Simulation summary

crystal & space group & case & theory & remark & result & experimental value \\
\hline
TaNbC2 & P-6m2 & W substituting for Nb, 1 in 8 & r²SCAN & - & lattice constant a 3.690 Å; lattice constant c 4.415 Å; mean distance from the doped site to its 5 nearest neighbours 2.122 Å; change in volume per atom -0.577 % & - \\
MnNiAs & F-43m & - & SevenNet-0 (machine-learned potential) & without LO-TO splitting & top optical phonon 230 cm-1 & - \\
SnSi$_4$Ge$_2$C$_3$ & Cm & - & r²SCAN & doubtful: it includes the strain energy of another functional's geometry & energy of mixing from SnSi4Ge5 and SnSi4C5 in the Cm structure 276.7 meV/atom & - \\
hexagonal La$_2$O$_3$ & - & (0001) surface plane, 12.4 Å slab & r2SCAN+rVV10 & doubtful: it includes the strain energy of another functional's geometry & surface energy 0.98 J/m2 & - \\
FePt & R$\bar{3}$m & - & GGA-PBE & - & net moment 1.60 μB/atom & FePt (P4/mmm): saturation moment per atom 1.7 μB (magnetization) \\
ordered Hf$_{0.5}$Ti$_{0.5}$S$_2$ & P2/m & free-standing 2D crystal, number of layers: 2 & LDA & - & electron affinity 6.03 eV & - \\
ZrSeTe & P$\bar{6}$m2 & $\mathrm{As_{Se}}$ defect, 1/8 substitution & PBE+D3(BJ) & - & density of states within about 0.4 eV of the Fermi level 0.452 states/eV per atom & - \\
rhombohedral BiFeO3 & R3c & neutral Bi vacancy, 40-atom cell & r²SCAN & - & mean outward shift of the defect site's first shell of neighbours 0.166 Å; largest shift of a host atom 0.360 Å & - \\
Na5Cl3Br2 & C2/m & (100) surface, 9.1 Å film & PBE+D3 & - & ionization energy 6.39 eV & - \\
cubic In$_2$ZnS$_4$ & - & - & rSCAN & doubtful: it includes the strain energy of another functional's geometry & energy of formation -0.84 eV/atom & - \\
Sn$_2$AuCu$_2$Ag & I4mm & - & PET-OMAD-S (machine-learned potential) & - & elastic constant C44 10.58 GPa & - \\
NbScN$_2$Br$_2$ & - & free-standing 2D crystal & GGA-PBE & - & calculated widest gap near the Fermi level 0.838 eV; calculated gap between filled and empty levels 0.838 eV & - \\
ordered Mg$_{0.5}$Zn$_{0.5}$O & R$\bar{3}$m & $\mathrm{Cl_{O}}$ defect, 1/14 substitution & GGA-PBE & - & calculated widest gap near the Fermi level 2.114 eV; calculated gap between filled and empty levels 0.000 eV & Mg0.5Zn0.5O (alloy, P63mc): band gap 4.5 eV (film) \\
Zr2InN3 & Immm & - & rSCAN & - & density of states within about 0.4 eV of the Fermi level 0.317 states/eV per atom & - \\
CuAu-type PtNi & - & (110) surface plane, 7.6 Å slab & GGA-PBEsol & - & density of states within about 0.2 eV of the Fermi level 1.647 states/eV per atom; spin polarisation near the Fermi level -44.04 %; largest spin moment on one atom 0.742 μB & - \\
CsCl & - & (110) film, about 8 Å thick, with Rb for the outermost Cs & GGA-PBE & - & electron affinity 1.30 eV & - \\
ZnMgSSe & R3m & (11$\bar{2}$0) surface plane, 4.0 Å slab & WC & - & electron affinity 3.19 eV & - \\
Pt$_2$TiS$_2$Se$_4$ & P3m1 & $\mathrm{Ti_{Pt}}^{0}$ defect (next to 3 S and 3 Se), 36-atom host supercell, chemical potentials taken from the elemental phases & PET-MAD-S 1.6 (machine-learned potential) & doubtful: it includes the strain energy of another functional's geometry & defect formation energy -1.89 eV & - \\
Sb$_2$BiBrI$_2$ & P2$_1$ & - & PET-MAD-S 1.6+D3(BJ) (machine-learned potential) & doubtful: it relaxed to a cell whose proportions differ from the given one's by over 8% & shear modulus (Hill average) 8.21 GPa; Young's modulus (Hill average) 21.97 GPa; Poisson's ratio (Hill average) 0.339; longitudinal speed of sound in a polycrystal 2.327 km/s; transverse speed of sound in a polycrystal 1.149 km/s; elastic Debye temperature 117.4 K & - \\
Al$_2$Ta$_5$C$_3$ & R$\bar{3}$m & $\mathrm{Ge_{Al}}$ defect, Ge doping level: 25% & SCAN & - & density of states within about 0.4 eV of the Fermi level 0.280 states/eV per atom & - \\
Mo3C2P & R32 & - & GGA-PBE & - & density of states within about 0.4 eV of the Fermi level 0.293 states/eV per atom & - \\
Bi$_2$SnNa & P4/mmm & - & r²SCAN & - & density of states within about 0.4 eV of the Fermi level 0.459 states/eV per atom & - \\
SnGeSi$_2$O$_8$ & Pmmm & - & GGA-PBEsol & - & lattice constant a 2.868 Å; lattice constant b 6.264 Å; lattice constant c 6.274 Å; density 5.534 g/cm³; mean distance to the nearest neighbour 1.840 Å; mean distance from Ge to its 6 nearest neighbours 1.882 Å & - \\
InN & - & (11$\bar{2}$0) surface plane, 5.2 Å slab & LDA & - & surface energy 1.68 J/m2 & - \\
Y5Sc3In4N12 & I-4m2 & - & r2SCAN+rVV10 & - & volume 13.2 Å³/atom & - \\
NiRuHf$_2$ & Fm$\bar{3}$m & (110) surface plane, 6.8 Å slab & SevenNet-l3i5 (machine-learned potential) & - & surface energy 1.20 J/m2 & - \\
Sc$_2$YN$_3$ & P$\bar{3}$m1 & - & GGA-PBE & - & lattice constant a 3.289 Å; lattice constant c 16.10 Å & - \\
ordered NbAs$_{0.5}$P$_{0.5}$ & Imm2 & -0.75% biaxial strain in the (001) plane, {001} in the parent tetragonal cell & GGA-PBEsol & - & lattice constant a 3.329 Å; lattice constant b 3.377 Å; lattice constant c 11.53 Å & - \\
SrCd2Sb2 & P-3m1 & - & GGA-PBEsol & - & lattice constant a 4.706 Å; lattice constant c 7.737 Å; density 6.222 g/cm³; mean distance to the nearest neighbour 2.960 Å; shortest distance between two atoms 2.868 Å & a = 4.709, c = 7.822 Å (diffraction) \\
Ag & - & - & revPBE & - & density of states within about 0.2 eV of the Fermi level 0.281 states/eV per atom; mean Fermi velocity 13.79 10⁵ m/s & - \\
ZnCdSSe & P3m1 & - & HSE06@PBE & - & calculated widest gap near the Fermi level 1.563 eV; calculated gap between filled and empty levels 1.563 eV & Cd0.5Zn0.5S0.5Se0.5 (wurtzite, P63mc): band gap 2.43 eV (film, 300 K, optical transmission) \\
ordered MgSe$_{0.25}$Te$_{0.75}$ & Cm & - & PET-OMat-S (machine-learned potential) & - & volume 32.5 Å³/atom & - \\